Simulation summary

When RbSn3As3 (space group Pnma) is calculated with r2SCAN+rVV10, the mean atomic volume is 29.9 Å³ per atom. We ran r2SCAN on Tl2Se3 (space group C2/c) and found that its heat of formation is -0.26 eV/atom. When the PN9S (111) surface (space group P2_1/c) is calculated with r2SCAN+rVV10, the surface formation energy is 0.12 J m⁻². We ran r2SCAN on an isolated Cu solute atom in Ir4Al (space group I4/m) and found that its solution energy of Cu is -0.31 eV, its solution energy of Cu at the solubility limit is -0.11 eV, its lattice volume change per dissolved copper atom is -1.8 Å³ and its ΔH_sol(saturation) − ΔH_sol(elemental reference) is 0.20 eV. When the (100) surface of Cs2NbSeBr5 (space group I4mm) is calculated with r2SCAN+rVV10 (remark: on (100), next to Nb and Se), the dissociative adsorption barrier of gas-phase H2 with the functional used in this calculation is 1.36 eV, the activation energy for H2* dissociation (this run's DFT functional) is 1.44 eV, the H2 dissociation TS energy (functional used in this trial) is 1.36 eV and the energy of side-by-side H2 dissociation products with the DFT functional chosen for the trial is 0.87 eV. We ran DD-r2SCANH with spin-orbit coupling on silver copper sulfide (space group Cmcm) and found that its DD-r²SCANH direct–fundamental gap difference Eg,dir − Eg is 0.00 eV. We ran r2SCAN on ordered Co3Ge0.5Si0.5 (space group P4/mmm) and found that its crystal elongation from the Wulff construction is 1, its degree of flatness of the equilibrium particle shape is 1.02, its average surface energy γ_avg of the Wulff particle is 1.91 J m⁻², its formation energy of a 5 nm nanoparticle is 0.039 eV/atom and its equilibrium morphology sphericity is 0.93. We ran HSE06 on Ruddlesden-Popper Sr3Fe2O6 (space group I4/mmm) and found that its mean atomic volume is 13.8 Å³ per atom. When boron at an interstitial site (B_i) in Sr2AuGe2 (space group C2/m) is calculated with r2SCAN (remark: with the framework broken), the binding energy of a single interstitial B atom is -0.92 eV. When silver nitrate (space group R3m) is calculated with HSE06, the mean atomic volume is 13.3 Å³ per atom. Experimentally, AgNO3 (Pbca) has a volume of 12.97 Å³/atom (diffraction). We ran learned potential, on a structure that it relaxed and DFT didn't on the (10-10) surface of Ti5CuSn3 (space group P63/mcm) (slab: large) and found that its H adsorption energy from a machine-learned potential (geometry optimized with that potential, not DFT) is -1.146 eV. When YAu2Si2 (space group I4/mmm) is calculated with PBEsol, the average energy of a set of vacancies is 0.75 eV.